Calculated properties

When monoclinic LiSbS2 in C2/c is calculated with GGA-PBE, the volume is 21.3 Å³ per atom.

When rutile-type MnF2 is calculated with GGA-PBEsol, the volume is 12.9 Å³ per atom. Experimentally, MnF2 (P42/mnm) has a volume of 13.11 Å³/atom (diffraction).

When ZrSn3S8 in R-3m (+3% biaxial strain in the (0001) plane) is calculated with GGA-PBEsol, the total energy per atom referenced to zero strain is 10.20 meV/atom and the average in-plane normal stress (+ tensile, − compressive) is 2.412 GPa.

When hexagonal LaSi2 in P6/mmm is calculated with GGA-PBEsol, the volume is 20.9 Å³ per atom.

When cubic CoGaAl in F-43m is calculated with optB86b-vdW, the heat of formation is -0.25 eV per atom.

When rhombohedral Au6CdZrSe6 in R3 is calculated with PET-MAD-S 1.6 (machine-learned potential), the volume is 25.4 Å³ per atom.

We ran GLLB-SC on orthorhombic ordered Cd0.75Zn0.25Te0.5Se0.5 in Cmm2 (+1.5% [010] uniaxial strain) and found that its theoretical lowest direct bandgap is 1.332 eV.

When InNbC2 in P63mc is calculated with RPBE (remark: doubtful), the electron effective mass m* is 0.63 m0.

We ran GGA-PBEsol on rhombohedral Zr3Ta5C8 in R-3m (+1.6% [0001] uniaxial strain) and found that its density of states within about 0.4 eV of the Fermi energy is 0.286 states/eV per atom, its total energy per atom referenced to zero strain is 3.977 meV/atom and its uniaxial stress (tension positive) is 7.075 GPa.

We ran GGA-PBE on a nanosheet of ordered Hg0.5Zn0.5Br2 and found that its electron affinity χ is 4.77 eV.

When orthorhombic ordered ZnS0.25Se0.5Te0.25 in Pmm2 (+1% [100] uniaxial strain) is calculated with GLLB-SC, the directionally averaged hole effective mass (harmonic mean) is 0.295 m0.

When α-NaH2N in Fddd (+3% [001] uniaxial strain) is calculated with GGA-PBEsol, the theoretical VBM–CBM gap is 1.86 eV.